Computed values

compound; symmetry; case; method; remark; result; lab value
WC-type niobium nitride; P-6m2, #187; (11-20) slab, 8.9 Å film; PBEsol; -; N(E) within ~0.2 eV of E_F 0.571 states/eV per atom; -
hexagonal close-packed rhenium; -; neutral single vacancy (VRe), 36-atom cell, from the pure elements; PBEsol; -; energy of formation 3.75 eV; -
La2Co3; Cmce, #64; (110) slab, 8.5 Å film; PBEsol; -; "N(E) within ~0.2 eV of E_F 1.017 states/eV per atom; spin polarisation near the Fermi level -39.18 %; largest single-site spin moment (m_max) 1.116 Bohr magnetons"; -
C (carbon); Fd-3m, #227; (111) slab, 10.3 Å film, hydrogen-capped; LDA; -; theoretical minimum direct band gap 2.808 eV; bulk C (diamond, Fd-3m): smallest direct gap 7.3 eV (298 K)
Si3GeO8; P-4m2, #115; -; PBEsol; -; theoretical band gap E_g 4.80 eV; -
Si5GeN8; Pm; neutral Si vacancy (site 5 of 5), 28-atom cell, from the pure elements; PET-OMat-S (machine-learned potential); -; energy of formation 11.11 eV; -
TiNbC2; R-3m, #166; B substituting for C (BC), 1 in 14; WC; -; N(E) within ~0.4 eV of E_F 0.315 states/eV per atom; -
InGa3Al2As6; Cm, #8; -; PBE; -; enthalpy of formation -0.36 eV atom⁻¹; -
RuPt; P-6m2, #187; (11-20) slab, 9.6 Å film; PBEsol; -; work function 4.97 eV; -
InAl3AsBi3; Cm, #8; (010) slab, 11.1 Å film; r2SCAN+rVV10; -; EA 4.11 eV; -
GaS (gallium(II) sulfide); R-3m, #166; -; LDA; doubtful: it includes the strain energy of another functional's geometry; enthalpy of formation -0.75 eV atom⁻¹; GaS (P63/mmc): formation enthalpy -50 kcal/mol, or -1.08 eV/atom (298 K)
Al2SiO5; Pnnm; -; SCAN; doubtful: it includes the strain energy of another functional's geometry; enthalpy of formation -3.30 eV atom⁻¹; formation enthalpy -2590 kJ/mol (andalusite, 298 K)
GeSiCSn; P3m1, #156; (11-20) slab, 3.7 Å film; PBE; -; ionization energy 4.75 eV; -
WMoS4; Cm, #8; -; LDA; -; volume per atom 16.9 Å3/atom; -
Ge4TeS3; R3m, #160; -; MACE-MPA-0 (machine-learned potential); -; compression modulus 16 GPa; -
CaCd2P2; P-3m1, #164; (11-20) slab, 4.3 Å film; PBEsol; -; surface energy γ 0.78 J m-2; -
Ti3CN2; I4/mmm, #139; -; PET-MAD-S 1.6 (machine-learned potential); -; volume per atom 9.8 Å3/atom; -
TaMoS2Se2; P-6m2, #187; P substituting for S (PS), 1 in 8; PBE; doubtful: it includes the strain energy of another functional's geometry; ΔE_sub 1.36 eV; -
LaH2F; P6/mmm, #191; -; PBEsol; -; "a 4.142 Å; lattice parameter c 4.620 Å; ρ 3.869 g cm⁻³; average distance from each atom to its closest neighbor 2.351 Å; minimum interatomic distance 2.310 Å"; -
alpha-tin selenide; Pnma, #62; atomically thin sheet, 2 layers; LDA; -; theoretical minimum direct band gap 0.900 eV; bulk SnSe (orthorhombic layered Pmcn, Pnma): smallest direct gap 1.05 eV (300 K, polarised white-light reflection/transmission)
FeAl2O4; Fd-3m; neutral Li interstitial, 28-atom cell, from the pure elements; r2SCAN; doubtful: it includes the strain energy of another functional's geometry; energy of formation 1.04 eV; -
FeCoNi6; P4/mmm; neutral Ni vacancy (next to 2 Co, 2 Fe and 8 Ni), 32-atom cell; r2SCAN; -; "N(E) within ~0.4 eV of E_F 0.792 states/eV per atom; spin polarisation near the Fermi level -65.86 %; total spin magnetic moment of the cell 36.86 Bohr magnetons; largest single-site spin moment (m_max) 3.165 Bohr magnetons"; -
MoSeTe; P-3m1, #164; atomically thin sheet, 2 layers; r2SCAN+D3(BJ); -; ionization energy 5.67 eV; -
orthorhombic barium chloride; Pnma, #62; (001) slab, 14.0 Å film; rev-vdW-DF2; doubtful: it includes the strain energy of another functional's geometry; surface energy γ 0.39 J m-2; -